| compound | space group | system | method | remark | result | measured |
|---|---|---|---|---|---|---|
| NaAuSn | Imm2 | - | r2SCAN | - | volume 24 Å³ per atom | NaAuSn (Pnma): volume = 22.83 Å³/atom (diffraction) |
| Al2Ca3O6 | #139 | site: Ca1 | an estimate of Ce³⁺'s light (PBEsol ΔSCF and a learned potential's force constants, scaled to measurement) | - | estimated energy of Ce³⁺'s 5d-4f emission 1.51 eV | - |
| AgCa2Cu(111) | #38 | - | PBEsol | - | surface energy 0.7 J/m² | - |
| O10Si3SrY2(010) | #2 | atoms: as cut | r2SCAN+rVV10 | - | semilocal ionisation energy 6.34 eV; semilocal electron affinity 0.63 eV | - |
| CuF5Rb2 | #62 | - | r2SCAN | - | mean surface energy of the equilibrium shape 0.293 J/m²; share of the equilibrium shape on its main form of face 37 %; flatness of the equilibrium shape 1.52; elongation of the equilibrium shape 1.5; sphericity of the equilibrium shape 0.86; formation energy of a 5 nm particle -2.412 eV per atom | - |
| BiO3Sr | #14 | - | r2SCAN | - | computed band gap 0.7 eV | - |
| HfPd7Sb16Sm8 | #119 | - | r2SCAN | - | volume 24 Å³ per atom | - |
| AlBaGeH | #156 | - | r2SCAN | - | density 4.59 g/cm³; energy above competing phases -92 meV/atom; cohesive energy 3.60 eV/atom | - |
| Zn12W11MoO48 | C2 | - | r2SCANh | - | formation energy -2.1 eV per atom | - |
| Ag2GaTe4Tl(100) | #82 | - | the study of adsorption in HSE06 (starting from r2SCAN's structures) | at this coverage | adsorption energy of H by HSE06 0.47 eV | - |
| antiperovskite AlCNd3 | - | - | r2SCAN | - | density 5.90 g/cm³; energy above competing phases 9 meV/atom; states at Fermi level 0.35 per eV per atom | - |
| calcite-type AlBO3 | #167 | neutral aluminum vacancy defect | r2SCAN+rVV10 | - | change of the net moment by a vacancy 3 μB | - |
| CsTbMgTe3 | Cmcm | - | the study of doping limits (r2SCAN, against HSE06's band edges) | - | n-type doping limit below the conduction-band bottom -0.12 eV; p-type doping limit above the valence-band top -0.01 eV | - |
| BaCu9Sn4 | #140 | - | r2SCAN | - | formation energy -0.2 eV per atom | - |
| Al8C31Ti24 | #123 | no spin | r2SCAN | - | computed band gap 0.0 eV | - |
| GeNiO2 | #14 | - | r2SCAN+U | - | largest atomic moment 1.66 μB; magnetisation 0.00 T; lead of parallel spins over the best other order -1 meV per magnetic atom | - |
| Ga3O3(AsO4) | R3m | - | r2SCAN | - | volume 12 Å³ per atom | - |
| AcRhSr(201) | #62 | - | r2SCAN | - | surface energy 0.5 J/m² | - |
| Ag2HgSe4Si | #82 | - | r2SCAN+rVV10 | - | share of the equilibrium shape on {001} 0.0 % | - |
| LaMoO4(010) | #14 | - | r2SCAN | - | surface energy 0.7 J/m² | - |
| CdHg2Te3 | #9 | - | HSE06 with spin-orbit coupling | - | excess of the least direct gap over the band gap by HSE06 with spin-orbit coupling 0.00 eV; narrowing of HSE06's band gap by spin-orbit coupling 0.30 eV | - |
| Sc5As4Te | Immm | - | r2SCAN | - | elongation of the equilibrium shape 1.11; flatness of the equilibrium shape 1.02; share of the equilibrium shape on its main form of face 53 %; mean surface energy of the equilibrium shape 0.639 J/m²; formation energy of a 5 nm particle -1.428 eV per atom; sphericity of the equilibrium shape 0.83 | - |
| BeCd4S5(210) | #82 | - | r2SCAN+rVV10 | - | ionization potential 6.3 eV | - |
| K2PbO3 | P63/mcm | - | r2SCAN | - | density 5.70 g/cm³; energy above competing phases -60 meV/atom; cohesive energy 3.58 eV/atom | - |
| Cu2MgSnTe4(100) | #82 | - | r2SCAN | - | surface energy 0.5 J/m² | - |
| Al3CTa5(10-10) | #193 | - | r2SCAN | - | adsorption energy of H by r2SCAN -0.90 eV; adsorption energy of OH by r2SCAN -1.655 eV; adsorption energy of H less that of OH by r2SCAN 0.75 eV | - |
| Ni2Mo3Se4 | P-1 | - | r2SCAN | - | bulk modulus 53 GPa | - |
| Al2CO | R-3m | Fe on Al's site | r2SCAN, against HSE06's band edges | - | defect's donor level, below the conduction-band bottom 1.30 eV; defect's acceptor level, above the valence-band top 1.27 eV; defect's deepest level, from the nearer band edge 0.49 eV | - |
| B4Cs2O9Si | #5 | - | HSE06 | - | computed least direct gap 6.44 eV; computed band gap with spin-orbit coupling 6.43 eV | - |
| Cu5Ni4 | #139 | - | r2SCAN+rVV10 | - | shear modulus 76 GPa; Young's modulus 202 GPa | - |
| Ga2InTe3 | #12 | neutral tellurium vacancy defect, Te-rich | r2SCAN+rVV10 | - | formation energy 2.1 eV | - |
| Cs2GeO12Te3 | #166 | - | HSE06 | - | computed band gap 2.5 eV | - |